DFT results

* As2Mn2Zn (P-3m1): r2SCAN+rVV10 E_f -0.30 eV/atom
* brucite Mg(OH)2 (P-3m1): PBEsol, harmonic, on the crystal relaxed again in that (remark: without LO-TO splitting) highest phonon wavenumber at q = 0 (without LO–TO splitting) 3675 cm⁻¹; vs measured: highest zone-centre phonon 3698 cm⁻¹ (brucite, A2u O-H stretching mode, IR-active)
* TeZn: revPBE highest Γ-point phonon frequency including LO-TO splitting 189 cm⁻¹, Γ-point LO phonon wavenumber 189 cm⁻¹; vs measured: zone-centre LO phonon 206 cm⁻¹ (ZnS structure, infrared reflectivity oscillator fit)
* alpha-ClCs (Pm-3m): revPBE+D3 longitudinal acoustic velocity (vL) 2.55 km/s, shear-wave speed 1.47 km/s, Debye temperature θD 144 K; vs measured: longitudinal speed of sound 2.82 km/s (ClCs type, 286 K, Hill average from single-crystal constants, ultrasonic pulse), transverse speed of sound 1.586 km/s (ClCs type, 298 K, Hill average from single-crystal constants, ultrasonic pulse), Debye temperature 175 K (from measurements near half the Debye temperature)
* AgGaTe2 (I-42d): revTPSS E_f -0.18 eV/atom; vs measured: formation enthalpy -140.2 kJ/mol
* L10 FePt: LAK longitudinal acoustic velocity (vL) 4.47 km/s, shear-wave speed 2.33 km/s, Debye temperature θD 316 K; vs measured: FePt (L1_0, P4/mmm): Debye temperature 340 K (correlated Debye model)
* ClTl (Pm-3m): GGA-PBE V/N 29.6 Å^3/atom; vs measured: volume 29.68 Å³/atom (diffraction)
* ZrSiO4 (I41/amd): rev-vdW-DF2 C33 452 GPa, C44 104 GPa, C66 46.0 GPa; vs measured: C33 490 GPa (ultrasonic pulse superposition and phase comparison), C44 113.6 GPa (zircon), C66 48.5 GPa (ultrasonic pulse superposition and phase comparison)